First-principles data

Within r²SCAN, CuCd2GaS4 (#31) is found to have a strong optical absorption onset E_onset at 10 μm⁻¹ of 2.668 eV, a R at 589 nm of 21.43 %, a n at 589 nm of 2.713, a n at 193 nm of 2.219 and an extinction coefficient at 193 nm of 1.531.

Within HSE06+D3(BJ), C2H12B2N2 (#14) (remark: doubtful: it includes the strain energy of another functional's geometry) is found to have an E_f of -0.27 eV/atom.

C4H10N2S4 (#14) was studied in rVV10, where its V/N equals 12.4 Å³ per atom.

Pd6Te (#166) was studied in GGA-PBEsol (remark: without LO-TO splitting), where its top zone-centre optical mode equals 214 cm⁻¹.

Mn7CuO8 (#123) was studied in r²SCAN (remark: not the ground state), where its bulk modulus B equals 163 GPa.

Ga3B2SbN3As3 (#157) was studied in MACE-MPA-0 (machine-learned potential), where its bulk modulus B equals 71 GPa.

monoclinic lanthanum orthoniobate was studied in DSH, where its calculated minimum vertical band gap equals 6.783 eV. In the lab, it shows a band gap of 4.35 eV (monoclinic fergusonite, powder, UV-vis diffuse reflectance).

Within MS0, In4AlP3As2 (Imm2) is found to have an E_f of -0.35 eV/atom.

Within r²SCAN, Zr2FeRh (#123) is found to have a ρ_calc of 8.325 g/cm³, a mean nearest-neighbour distance of 2.790 Å, a cell length a of 3.236 Å, a unit cell dimension c of 6.498 Å and a minimum distance from Rh to any other atom of 2.840 Å.

Ta2GaGe (#194) was studied in HSE, where its calculated band-gap energy equals 0.00 eV.

Within SevenNet-0 (machine-learned potential), Ga3Al2P4Sb (R3m) is found to have a bulk modulus B of 68 GPa.

Cs3KPd2H4 (Amm2) was studied in GGA-PBEsol, where its bulk modulus B equals 15 GPa.

Ti2Rh2Co2ZnAl (#115) was studied in r²SCAN, where its V/N equals 13.0 Å³ per atom.

Within rSCAN, C10H8N2 (P21/c) (+3% uniaxial strain along [001], other dimensions held) (remark: doubtful) is found to have an electron effective mass m* of 5.96 m_e.

Within HSE06+D3(BJ), zinc aluminum selenide (ZnAl2Se4) (#166) is found to have a calculated minimum vertical band gap of 2.136 eV. As measured, ZnAl2Se4 (I-4) has a band gap of 3.52 eV (13 K, optical energy gap).

LiBi4Ta3O14 (C2/c) was studied in r2SCAN+D3(BJ), where its E_f equals -2.33 eV/atom.